DFT results

HSE06@PBE gives ordered LiTa₀.₅Nb₀.₅O₃ (R3) (+1% uniaxial strain along [0001]) a calculated direct gap Eg,dir of 5.464 eV.
DFT (PBE) gives parascandolaite (MgKF₃) (-1% biaxial strain in the (110) plane) a calculated direct gap Eg,dir of 7.363 eV.
HSE06@PBE gives RbLiF2 (C2/c) (+1.6% uniaxial strain along [100]) a calculated direct gap Eg,dir of 8.607 eV.
HSE06 hybrid DFT predicts that ordered Hf₀.₇₅Zr₀.₂₅S₂ (P4̄m2) (on the lattice of Hf3TiS8) has a calculated direct gap Eg,dir of 1.494 eV.
HSE06@PBE predicts that Mg₂AsBr (R3̄m) has a calculated direct gap Eg,dir of 1.558 eV.
DFT (PBEsol) predicts that Ti3N2O3 (Cmc21) (+2.4% biaxial strain in the (001) plane, other dimensions held) has a calculated direct gap Eg,dir of 1.810 eV.
DFT-LDA predicts that ordered Mg₀.₂₅Zn₀.₇₅O (I4̄2m) (+1.5% biaxial strain in the (100) plane, other dimensions held) has a calculated direct gap Eg,dir of 1.020 eV. In experiments on Mg0.25Zn0.75O (alloy, P63mc), the band gap is 3.83 eV (film, optical absorption).
HSE06@PBE gives Na₃AsS₄ (I4̄3m) a calculated direct gap Eg,dir of 2.544 eV.
DFT (PBE) gives Hf2SnSiO8 (I-4m2) (+3% biaxial strain in the (001) plane, other dimensions held) a calculated direct gap Eg,dir of 3.020 eV.
rev-vdW-DF2 predicts that Mo4S5Se3 (P3m1) (-2% biaxial strain in the (0001) plane) has a calculated direct gap Eg,dir of 0.866 eV.
HSE06 hybrid DFT gives NbF₅ (I4/m) a calculated direct gap Eg,dir of 6.490 eV.
PBE0 predicts that Mg2Zn2Se3Te (P3m1) (on the lattice of Mg2Cd2Se3Te) has a calculated direct gap Eg,dir of 2.136 eV.
DFT-LDA gives a 2D slab of GaSe a calculated direct gap Eg,dir of 1.931 eV.
HSE06@PBE gives HfSn₃O₈ (R3̄) a calculated direct gap Eg,dir of 3.393 eV.
HSE06@PBE gives ferroelectric NbLiO₃ (R3c) a calculated direct gap Eg,dir of 5.495 eV. Experiment gives it a smallest direct gap of 4.0 eV (single crystal, 298 K, direct transition).
r2SCAN meta-GGA gives ordered BaSc₂Zr₀.₅Ti₀.₅O₆ (Pm) a calculated direct gap Eg,dir of 2.947 eV.
GW (G0W0@PBE) predicts that SnSi₅ (Imm2) (at 0.5 GPa) has a calculated direct gap Eg,dir of 1.065 eV.
PBE0@PBE gives alpha-Si3N4 (P31c) (-0.8% biaxial strain in the (0001) plane) a calculated direct gap Eg,dir of 7.059 eV. In the lab, unstrained Si3N4 (P31c) shows an optical gap of 5.6 eV (powder, diffuse reflectance edge).
DFT (PBE) gives WMoO6 (P4mm) (+1.5% biaxial strain in the (001) plane, other dimensions held) a calculated direct gap Eg,dir of 0.167 eV.
rev-vdW-DF2 gives ordered Hf₀.₅Ti₀.₅O₂ (Pc) (+0.75% uniaxial strain along [001]) a calculated direct gap Eg,dir of 3.349 eV.
DFT (PBEsol) gives LaSi₂NbO₈ (I4̄m2) a calculated direct gap Eg,dir of 2.458 eV.
r2SCAN meta-GGA gives Y2ScInN4 (R-3m) a calculated direct gap Eg,dir of 1.856 eV.
DFT (PBEsol) predicts that Cd8SSe7 (Pm) (+2.25% shear strain between [100] and [001]) has a calculated direct gap Eg,dir of 0.561 eV.
GW (G0W0@PBE) predicts that PtZrS₂Se₂ (Pm) has a calculated direct gap Eg,dir of 1.258 eV.